monoclinic Ti$_4$CoNi$_3$Si$_4$ (titanium cobalt nickel silicide) (Pm, No. 6), (001) in-plane biaxial strain of +1% by PBE → lattice constant a 6.215 Å, lattice constant b 3.698 Å, lattice constant c 6.962 Å, density 5.592 g/cm³, mean distance to the nearest neighbour 2.404 Å, shortest distance from Si to its first shell of neighbours 2.290 Å
rhombohedral ordered Mg$_{0.5}$Hg$_{0.5}$Se$_{0.5}$Te$_{0.5}$ (R3m, No. 160), -1.5% axial strain in the [1-100] direction by PBEsol → lattice constant a 4.395 Å, lattice constant c 21.52 Å, density 5.904 g/cm³, mean distance to the nearest neighbour 2.669 Å, shortest distance from Mg to its first shell of neighbours 2.617 Å, longest distance from Mg to its first shell of neighbours 2.812 Å
BiNbSe4 (P2/m), +1.5% biaxial strain in the (100) plane by PBE+D3(BJ) → lattice constant a 5.698 Å, lattice constant b 3.778 Å, lattice constant c 7.057 Å, density 6.759 g/cm³, mean distance to the nearest neighbour 2.650 Å, shortest distance from Nb to its first shell of neighbours 2.579 Å
ScCuTe2 (P3m1), -2% uniaxial strain along [11-20] by PBE → lattice constant a 4.238 Å, lattice constant c 6.832 Å, density 5.765 g/cm³, mean distance to the nearest neighbour 2.661 Å, shortest distance from Sc to its first shell of neighbours 2.901 Å, longest distance from Sc to its first shell of neighbours 3.030 Å
monoclinic Cu$_5$In$_4$Sn intermetallic (Cm, No. 8) by r²SCAN → lattice constant a 18.25 Å, lattice constant b 3.072 Å, lattice constant c 6.420 Å, density 8.268 g/cm³, mean distance to the nearest neighbour 2.623 Å, β of the conventional cell 91.20 °
monoclinic Fe$_8$Co$_5$Ni$_3$ intermetallic (P2/m, No. 10), (001) in-plane biaxial strain of -1.6% by PBE → lattice constant a 6.030 Å, lattice constant b 3.020 Å, lattice constant c 10.03 Å, density 8.390 g/cm³, mean distance to the nearest neighbour 2.440 Å, shortest distance from Co to its first shell of neighbours 2.424 Å
hexagonal MnNiGe, -3% axial strain in the [1-100] direction by PBE → lattice constant a 4.006 Å, lattice constant c 5.287 Å, density 8.246 g/cm³, mean distance to the nearest neighbour 2.418 Å, shortest distance from Ge to its first shell of neighbours 2.314 Å, longest distance from Ge to its first shell of neighbours 2.714 Å; vs observed: unstrained MnNiGe (MnNiGe type, hexagonal, P63/mmc): a = 4.066, c = 5.391 Å
orthorhombic Pt$_4$PbBi$_2$Sb (platinum lead bismuth antimonide) (Pmm2, No. 25), (001) in-plane biaxial strain of +3% by PBE → lattice constant a 4.496 Å, lattice constant b 5.734 Å, lattice constant c 7.305 Å, density 13.47 g/cm³, mean distance to the nearest neighbour 2.838 Å, shortest distance from Pb to its first shell of neighbours 2.911 Å
monoclinic CoIn$_2$ intermetallic (C2/c, No. 15) by PBEsol → lattice constant a 5.147 Å, lattice constant b 9.362 Å, lattice constant c 9.139 Å, density 9.066 g/cm³, mean distance to the nearest neighbour 2.643 Å, β of the conventional cell 106.2 °; vs observed: a = 9.337, b = 5.269, c = 10.008 Å (X-ray diffraction, on the paper's own axes); CoIn2 (CuMg2 type, Fddd): density = 8.68 g/cm³
monoclinic AgCuSnSe$_3$ (silver copper tin selenide) (Cm, No. 8), +0.75% axial strain in the [100] direction by PBEsol → lattice constant a 13.71 Å, lattice constant b 4.139 Å, lattice constant c 5.815 Å, density 5.867 g/cm³, mean distance to the nearest neighbour 2.451 Å, shortest distance from Cu to its first shell of neighbours 2.375 Å
orthorhombic InGaAlSb$_3$ (indium gallium aluminum antimonide) (Imm2, No. 44), (100) in-plane biaxial strain of +1% by PBEsol → lattice constant a 4.407 Å, lattice constant b 4.486 Å, lattice constant c 18.89 Å, density 5.131 g/cm³, mean distance to the nearest neighbour 2.701 Å, shortest distance from Al to its first shell of neighbours 2.685 Å
orthorhombic ordered Pt$_2$Ge$_{0.25}$Si$_{0.75}$ (Imm2, No. 44), under 4 GPa by PBEsol → lattice constant a 4.036 Å, lattice constant b 12.29 Å, lattice constant c 7.090 Å, density 16.22 g/cm³, mean distance to the nearest neighbour 2.422 Å, mean distance from the Pt site to its first shell of neighbours 2.800 Å
rhombohedral Pb$_4$SnSe$_5$ (lead tin selenide) (R-3m, No. 166), (0001) in-plane biaxial strain of -0.5% by PBEsol → lattice constant a 4.271 Å, lattice constant c 52.89 Å, density 8.002 g/cm³, mean distance to the nearest neighbour 3.024 Å, shortest distance from Se to its first shell of neighbours 2.983 Å, longest distance from Se to its first shell of neighbours 3.049 Å
β-Si3N4 (P63/m), +0.75% biaxial strain in the (0001) plane by PBE → lattice constant a 7.718 Å, lattice constant c 2.917 Å, density 3.096 g/cm³, mean distance to the nearest neighbour 1.752 Å, shortest distance from N to its first shell of neighbours 1.752 Å, longest distance from N to its first shell of neighbours 1.757 Å; vs observed: unstrained Si3N4 (β, P63/m): a = 7.595, c = 2.902 Å (X-ray diffraction), density = 3200 kg/m³
monoclinic AsAl$_2$BN$_4$ (Cm, No. 8), under 6 GPa by PBEsol → lattice constant a 10.77 Å, lattice constant b 2.816 Å, lattice constant c 4.851 Å, density 4.433 g/cm³, mean distance to the nearest neighbour 1.749 Å, shortest distance from Al to its first shell of neighbours 1.843 Å
monoclinic TiPt$_3$SSe$_7$ (Pm, No. 6), +2.4% axial strain in the [010] direction by r2SCAN+D3(BJ) → lattice constant a 6.209 Å, lattice constant b 3.740 Å, lattice constant c 11.09 Å, density 7.856 g/cm³, mean distance to the nearest neighbour 2.469 Å, shortest distance from Ti to its first shell of neighbours 2.320 Å
Ca2RuNbO6 (P4/mmm), at 1.5 GPa by PBEsol → lattice constant a 5.531 Å, lattice constant c 3.907 Å, density 5.143 g/cm³, mean distance to the nearest neighbour 2.107 Å, mean distance from the Ca site to its 12 nearest neighbours 2.764 Å
monoclinic GaAl$_2$N$_3$ (gallium aluminum nitride) (Cm, No. 8), (001) in-plane biaxial strain of +3.6% by PBE → lattice constant a 11.99 Å, lattice constant b 3.273 Å, lattice constant c 7.314 Å, density 3.980 g/cm³, mean distance to the nearest neighbour 1.933 Å, shortest distance from Ga to its first shell of neighbours 1.974 Å
tetragonal PbSnO$_2$ (lead tin oxide) (P4/nmm, No. 129) by rev-vdW-DF2 → lattice constant a 3.928 Å, lattice constant c 10.01 Å, density 7.696 g/cm³, mean distance to the nearest neighbour 2.279 Å
Y3In3AlGaN8 (Cm), +1.2% uniaxial strain along [001] by LDA → lattice constant a 21.04 Å, lattice constant b 3.239 Å, lattice constant c 5.720 Å, density 7.021 g/cm³, mean distance to the nearest neighbour 2.222 Å, shortest distance from Al to its first shell of neighbours 2.044 Å
hexagonal ordered YIn$_{0.5}$Ga$_{0.5}$O$_3$ (P-6m2, No. 187) by PBEsol → lattice constant a 3.590 Å, lattice constant c 11.81 Å, density 5.776 g/cm³, mean distance to the nearest neighbour 2.059 Å
monoclinic TiTa$_4$VC$_4$ (titanium tantalum vanadium carbide) (C2/m, No. 12) by PBEsol → lattice constant a 14.59 Å, lattice constant b 3.083 Å, lattice constant c 5.341 Å, density 12.12 g/cm³, mean distance to the nearest neighbour 2.138 Å, β of the conventional cell 97.00 °
monoclinic HfSSe (P2/m, No. 10), (100) in-plane biaxial strain of +1.5% by PBE+D3(BJ) → lattice constant a 5.906 Å, lattice constant b 3.717 Å, lattice constant c 6.422 Å, density 6.822 g/cm³, mean distance to the nearest neighbour 2.596 Å, shortest distance from S to its first shell of neighbours 2.555 Å
rhombohedral GeSb$_2$Te$_4$ (R-3m, No. 166) by PBEsol → lattice constant a 4.247 Å, lattice constant c 38.82 Å, density 6.790 g/cm³, mean distance to the nearest neighbour 2.982 Å, shortest distance from Te to its first shell of neighbours 2.933 Å, longest distance from Te to its first shell of neighbours 3.244 Å; vs observed: a = 4.252, c = 41.13 Å (21-layer polytype, powder, X-ray diffraction), density = 6.467 g/cm³ (stable, layered, calculated from lattice parameters)